Computed values

| Formula | Symmetry | Case | observed | Method | Computed direct gap E_g,dir [eV] |
|---|---|---|---|---|---|
| yttrium orthoniobate | P-4m2, No. 115 | at 5 GPa | YNbO4 (monoclinic fergusonite, C2/c) at ambient pressure: band gap = 4.55 eV (powder, UV-vis diffuse reflectance) | SCAN | 2.414 |